First-principles data

* ordered Al$_{0.75}$Ga$_{0.25}$Sb [P-43m], at a pressure of 1.5 GPa: B3LYP calculated E$_g$^dir 1.827 eV
* full-Heusler Co$_2$FeSn: DFT-LDA net magnetization 1.3 μ_B/atom; vs expt.: Co2FeSn (Fm-3m): saturation moment per atom = 1.295 μB (film, 5 K, magnetometry)